DFT results

Compound & Symmetry & System & measured & Functional & Result \\
\hline
Gd₃Al₅O₁₂ & P3̄m1 & - & Gd3Al5O12 (garnet, Ia-3d): optical gap 5.87 eV (UV/vis absorption) & DFT-HSE06 & computed smallest valence-to-conduction band separation at the same k-point 5.33 eV \\
Ti₂SnO₅ & P2₁/c & - & - & r2SCAN+rVV10 & computed smallest valence-to-conduction band separation at the same k-point 1.75 eV \\
BeAl₂SiN₄ & Pc & - & - & DFT-HSE06 & computed smallest valence-to-conduction band separation at the same k-point 6.55 eV; density 3.28 g/cm3; energy relative to the most stable decomposition products 19 meV per atom \\
LiGaO2 & Pna21 & - & optical gap 5.6 eV (at an unstated temperature, on a sample made by ion exchange), density 4.187 g/cm³ (orthorhombic, point group mm2, single crystal) & r2SCANh & computed smallest valence-to-conduction band separation at the same k-point 4.90 eV; density 4.24 g/cm3; energy relative to the most stable decomposition products -87 meV per atom \\
FeGaO3 & P63/mmc & - & FeGaO3 (rhombohedral, R3c): band gap 2.26 eV (film, nanostructure, UV-vis absorption) & r2SCAN+U & computed smallest valence-to-conduction band separation at the same k-point 2.04 eV \\
Y₂Cu₂MgS₅ & C2/c & - & - & r2SCAN+rVV10 & computed smallest valence-to-conduction band separation at the same k-point 1.36 eV \\
NbO(AsO₄) & P4/n & - & - & DFT-HSE06 & computed smallest valence-to-conduction band separation at the same k-point 5.35 eV; density 4.55 g/cm3; energy relative to the most stable decomposition products 16 meV per atom \\
Bi₂S₅ & P2₁ & - & - & r2SCAN+rVV10 & computed smallest valence-to-conduction band separation at the same k-point 1.26 eV \\
HfMoO₄ & P4/mmm & - & - & r2SCAN+U & computed smallest valence-to-conduction band separation at the same k-point 3.32 eV \\
Zn2InAlSeS4 & R3m & - & - & DFT-HSE06 & computed smallest valence-to-conduction band separation at the same k-point 1.98 eV; computed Eg (with SOC) 1.85 eV \\
KAl2SbO6 & Cm & - & - & DFT-r2SCAN & computed smallest valence-to-conduction band separation at the same k-point 4.28 eV \\
Sc₂VTe₅ & C2 & - & - & r2SCAN+rVV10 & computed smallest valence-to-conduction band separation at the same k-point 0.27 eV \\
Be₃P₂ & I4₁/acd & - & - & DFT-HSE06 & computed smallest valence-to-conduction band separation at the same k-point 1.49 eV \\
Ba2La4Nb2O13 & P-1 & - & - & DFT-r2SCAN & computed smallest valence-to-conduction band separation at the same k-point 4.03 eV \\
Ge₅OSe₄ & P2₁/c & - & - & DFT-r2SCAN & computed smallest valence-to-conduction band separation at the same k-point 1.17 eV \\
Hf₂TiN₄ & Pbam & - & - & DFT-r2SCAN & computed smallest valence-to-conduction band separation at the same k-point 0.42 eV \\
BaMgTaN₃ & P2₁/c & spin-unpolarized & - & DFT-r2SCAN & computed smallest valence-to-conduction band separation at the same k-point 2.91 eV \\
Ba₂WS₅ & P2₁/c & - & - & r2SCAN+rVV10 & computed smallest valence-to-conduction band separation at the same k-point 1.44 eV \\
Li₁₅Mn₄O(PO₄)₃P₄ & P4̄2m & - & - & DFT-HSE06 & computed smallest valence-to-conduction band separation at the same k-point 2.09 eV; density 2.64 g/cm3; energy relative to the most stable decomposition products 81 meV per atom \\
NaSrSnRuO6 & P21 & - & - & DFT-HSE06 & computed smallest valence-to-conduction band separation at the same k-point 1.98 eV; density 5.88 g/cm3; energy relative to the most stable decomposition products 68 meV per atom \\
Ba₂BiAlO₆ & Fm3̄m & - & - & DFT-HSE06 & computed smallest valence-to-conduction band separation at the same k-point 1.19 eV \\
Mg₃MnO₄ & R3̄m & - & - & DFT-HSE06 & computed smallest valence-to-conduction band separation at the same k-point 4.28 eV \\
Cs₅Ge₂TeS₆ & C2/m & - & - & DFT-HSE06 & computed smallest valence-to-conduction band separation at the same k-point 2.08 eV; computed Eg (with SOC) 1.75 eV \\
Sc₂Ti₂O₇ & C2/m & - & - & DFT-HSE06 & computed smallest valence-to-conduction band separation at the same k-point 5.67 eV; density 3.45 g/cm3; energy relative to the most stable decomposition products 0 meV per atom \\